According to r2SCAN+D3(BJ), HfZrMoTiO8 (P222) has a magnetization M of 0.2 Bohr magnetons per atom.
At the mBEEF level, Np2Te5 (neptunium telluride) (P4_2/nmc) (ε_[110] = +1.5%, uniaxial) (remark: doubtful: the k-mesh, or the interpolation on it, may be too coarse) shows a magnetization M of 0.9 Bohr magnetons per atom.
At the r2SCAN meta-GGA level, TaNbCo4 (P63mc) shows a magnetization M of 1.2 Bohr magnetons per atom.
According to HISS, the Ni-Zn compound NiZn (Pm-3m) (using the NiNb cell parameters) has a magnetization M of 0.2 Bohr magnetons per atom.
According to HISS, the Co-Ni-Cu compound CoNi4Cu3 (P2/m) (+2% isotropic strain within the (001) plane) (remark: doubtful: the cells may be in different spin or electronic states, so their differences needn't come from the stated change) has a magnetization M of 0.7 Bohr magnetons per atom.
At the LAK level, Ni7CuN2 (nickel copper nitride) (P4/mmm) (using the Mn7CuN2 cell parameters) shows a magnetization M of 0.4 Bohr magnetons per atom.
According to DFT (PBEsol), NbNi7 (Fm-3m) (remark: doubtful) has a magnetization M of 0.1 Bohr magnetons per atom.
According to HSE06 hybrid DFT, CrAsSe (Pca21) (spins up-down-up-down) has a magnetization M of 0.0 Bohr magnetons per atom.
In experiments on unstrained UIr (P21/c), the saturation moment per atom is 0.25 μB (2 K, magnetisation along the easy axis). At the HSE06 hybrid DFT level, the U-Ir compound UIr (P2_1/c) (ε_[010] = +4.5%, uniaxial) shows a magnetization M of 1.0 Bohr magnetons per atom.
According to BLYP, FeIr2Ga (Fm-3m) (at 6 GPa) has a magnetization M of 1.1 Bohr magnetons per atom.
According to r2SCAN-L, the Co-Ni compound Co3Ni (P-6m2) (+0.5% isotropic strain within the (0001) plane) has a magnetization M of 1.4 Bohr magnetons per atom.
According to HSE06 hybrid DFT, MoGeO4 (Pmmm) has a magnetization M of 0.1 Bohr magnetons per atom.